According to r2SCAN with the gap of HSE06, with independent particles, orthorhombic RuAsP in Pmn2$_1$, orthorhombic has a thin-film extinction coefficient (k) at λ = 365 nm of 1.55 and a 365 nm refractive index (RI) of the film of 4.57.
At the r²SCAN level, the (104) facet of tetragonal ordered PtSe$_{0.25}$S$_{0.75}$ in P$\bar{4}$m2, tetragonal (remark: may be polar) shows an E$_{surf}$ of 1.04 J/m².
At the PBEsol, with HSE06's band energies level, Th3P4-type Th$_3$As$_4$ (carriers: holes) shows a mobility of holes along the most favourable axis, computed using full matrix elements of 140 cm²/(V s), a weighted hole mobility μ(m*$_{DOS}$/m$_e$)^(3/2) of 250 cm²/(V s), a hole momentum relaxation time of 39 fs, an absolute value of the Seebeck coefficient S at p = 10¹⁸ cm⁻³ (p-type, same model) of 480 μV K⁻¹, a relative contribution of acoustic modes to the resistivity of holes, to the nearest 5% of 5 % and a hole density-of-states effective mass (HSE06 bands) of 1.47 m₀.
According to r²SCAN, orthorhombic NaSrLaZn$_3$O$_6$ in P2$_1$2$_1$2$_1$, orthorhombic has an incompressibility of 99 GPa.
At the r2SCAN+rVV10 level, monoclinic TeSe$_2$ in C2, monoclinic shows an incompressibility of 22 GPa.
At the r2SCAN+rVV10 level, the (100) facet of thoreaulite (SnTa$_2$O$_6$) shows an E$_{surf}$ of 0.68 J/m².
At the r²SCAN level, cubic CaLu$_2$O$_4$ in Fd$\bar{3}$m, cubic shows a computed energy gap of 4.24 eV.
According to r²SCAN, the (111) facet of orthorhombic TaIr in Cmcm, orthorhombic has an E$_{surf}$ of 2.44 J/m².
According to r2SCAN+rVV10, rhombohedral ordered HgTe$_{0.8}$Se$_{0.2}$ in R3m, rhombohedral (remark: only rough, in a semimetal) has a median-to-maximum ratio of the plasma frequencies along the three principal axes of 1.
At the r2SCAN+rVV10 level, triclinic CH$_2$O$_2$F$_2$·HF in P$\bar{1}$, triclinic shows a cell volume per atom of 9.6 Å^3/atom.
According to r²SCAN, cubic Ru$_2$FeSi in Fm$\bar{3}$m, cubic has an E$_{form}$ of -0.46 eV atom⁻¹.
At the r2SCAN+rVV10 level, orthorhombic SiP2 in Pnma shows a computed energy gap of 1.51 eV. Measurements on it find an optical gap of 2.06 eV (5.5 K, A-exciton photoluminescence).
According to r2SCANh, tetragonal TiOF$_2$ in P4bm, tetragonal has an E$_{form}$ of -3.53 eV atom⁻¹.
According to Boltzmann equation in r2SCAN, Cu2AlBSe4 in I-4 has a coherence fraction κ$_C$/(κ$_P$ + κ$_C$) at room temperature from r2SCAN BTE calculations of 2.58 %, a lattice thermal conductivity anisotropy ratio κ$_{max}$/κ$_{min}$ at room temperature (BTE, r2SCAN) of 1.10, a minimum over directions of the lattice thermal conductivity κ$_l$ at room temperature from r2SCAN Boltzmann transport of 4.87 W/m-K, a mean phonon Γ/ω at room temperature (r2SCAN BTE) of 1.96 % and a lattice thermal conductivity (κ$_{xx}$ + κ$_{yy}$ + κ$_{zz}$)/3 at room temperature in r2SCAN of 5 W/m-K.
According to Boltzmann equation in PET-MAD, on a structure that the potential relaxed and DFT didn't, cubic Li$_2$Mg$_6$O$_7$ in Fm$\bar{3}$m, cubic (temperature: 300) has a proportion of lattice thermal conductivity due to interband phonon tunnelling at room temperature (Boltzmann transport, machine-learned interatomic potential) of 7.90 %, a fractional four-phonon scattering rate Γ$_4$/Γ$_{tot}$ of heat-carrying phonons at room temperature from the Boltzmann transport equation (BTE) using an ML interatomic potential of 3.9 %, a thermal-conductivity-weighted median phonon mean free path at room temperature from the BTE with a machine-learning interatomic potential of 33.0 nm, an aa component of the lattice thermal conductivity tensor at room temperature (phonon Boltzmann equation, ML interatomic potential) of 8.86 W/m-K, a MLIP-BTE κ$_l$ ∥ b at room temperature of 8.86 W/m-K and a c-axis phonon thermal conductivity κ$_{ph}$ at room temperature (Boltzmann transport equation, MLFF) of 8.86 W/m-K.
At the r²SCAN level, CrRh3O6 in Pc shows a thermal-conductivity-weighted median phonon mean free path at room temperature from r2SCAN BTE calculations of 129.6 nm and a 4ph scattering rate Γ$_{4ph}$ normalised by the total rate for heat-carrying modes at room temperature (BTE with r2SCAN force constants) of 1.0 %.
At the r²SCAN level, triclinic Co$_2$Pd$_3$O$_9$ in P$\bar{1}$, triclinic shows a density ρ of 6.97 g/cm^3 and a cohesive energy of 4.10 eV atom⁻¹.
At the r²SCAN level, trigonal CuPo in P$\bar{3}$m1, trigonal shows a cell volume per atom of 26.4 Å^3/atom.
At the a learned potential, harmonic, on a structure that the potential relaxed and DFT didn't level, rhombohedral Y$_3$Zr$_9$Pt$_9$Au$_3$Sb$_{16}$ in R3, rhombohedral shows a lowest zone-center optical phonon frequency (MLIP, imaginary shown as negative) of 60 1/cm, a highest zone-centre mode wavenumber from an ML force field neglecting LO/TO splitting of 219 1/cm, a lowest vibrational wavenumber among modes that double the unit cell (machine-learned force field, negative when imaginary) of 37 1/cm, a most negative phonon frequency (MLIP, 0 if no imaginary modes) of 0 1/cm, a phonon ω$_{max}$ (MLIP) of 220 1/cm and an average vibrational frequency calculated with a machine-learned force field of 134 1/cm.
At the r2SCAN+U level, monoclinic SrThV$_2$O$_8$ in P2$_1$/c, monoclinic shows an E$_{form}$ of -3.15 eV atom⁻¹.
At the r2SCAN+D4 level, rhombohedral GeSiSb in R$\bar{3}$m, rhombohedral shows a net magnetic moment μ of 0.00 μ_B/atom.
At the r²SCAN level, tetragonal SrPt$_2$B$_2$C in I4/mmm, tetragonal shows a shear modulus G of 77 GPa and an E of 202 GPa.
At the r²SCAN level, the (021) facet of monoclinic ordered In$_{0.125}$Ga$_{0.875}$N in Cm, monoclinic shows an E$_{surf}$ of 1.74 J/m².
At the r²SCAN level, Cs3Y2ScSe3S3 in Cm shows an incompressibility of 42 GPa.